Simulation summary

K3Cr2O2F7 (space group C2/c); DFT (r2SCAN); max. atomic spin moment m<sub>s</sub> 2.070 μ_B
HfZrSe10, sheet, +0.5% biaxial strain in its plane; vdW-DF-cx; vacuum work function 5.10 eV
AsGa<sub>3</sub>N<sub>4</sub> (space group P3m1), lattice parameters set to InGa<sub>3</sub>N<sub>4</sub> values; PBE0@PBE; calculated min. direct gap 2.093 eV
Al<sub>2</sub>NiRu (space group P4/mmm), +2% equibiaxial strain in (110), other strain components zero; PET-MAD-S 1.6 (machine-learned potential); E<sub>strained</sub> − E<sub>unstrained</sub> 12.98 meV/atom; mean in-plane stress σ<sub>∥</sub> (positive = tensile) 7.879 GPa
MoSSe (space group P-6m2), -2.4% [1-100] uniaxial strain, lateral dimensions fixed; GFN1-xTB (tight binding) (remark: doubtful: it relaxed to a cell whose proportions differ from the given one's by over 8%; without LO-TO splitting); top zone-centre optical mode 397 1/cm [measured: MoSSe (Janus 2H-type monolayer, P3m1): highest zone-centre phonon = 441 cm⁻¹ (monolayer, 298 K, Raman)]
cubic tripotassium bismuthide (space group Fm-3m); DFT-PBEsol; average volume per atom 39.1 Å³/atom [measured: K3Bi (P63/mmc): volume = 45.17 Å³/atom (diffraction)]
tetragonal PbTiO3 (space group P4mm); AM05 (remark: doubtful: it includes the strain energy of another functional's geometry); enthalpy of formation -2.30 eV atom⁻¹ [measured: formation enthalpy = -1194 kJ/mol (298 K, Kubaschewski's thermochemical tables)]
PtCuAl4 (space group P4/mmm); DFT (LDA); average volume per atom 16.5 Å³/atom
cubic dimagnesium stannide, [001], [110] shear strain component = +3%; revPBE; N(E) within ~0.2 eV of E<sub>F</sub> 0.087 states/eV per atom
SnSiC<sub>2</sub> (space group P6<sub>3</sub>mc); GW (G0W0 from PBE); calculated bandgap energy 2.25 eV
AlBNP (space group P-6m2), -2.4% biaxial strain in the (0001) plane, other dimensions held; HSE06@PBE; calculated min. direct gap 1.376 eV
GaInSb<sub>2</sub> (space group P3m1); PET-OMAD-S (machine-learned potential) (remark: without LO-TO splitting); top zone-centre optical mode 208 1/cm